First-principles data

At the optB88-vdW level, tetragonal Mo5Si3 (I4/mcm, tetragonal) shows a lattice parameter along the a axis of 9.705 Å and a lattice constant c of 4.926 Å. Experiment gives it a = 9.642, c = 4.909 Å.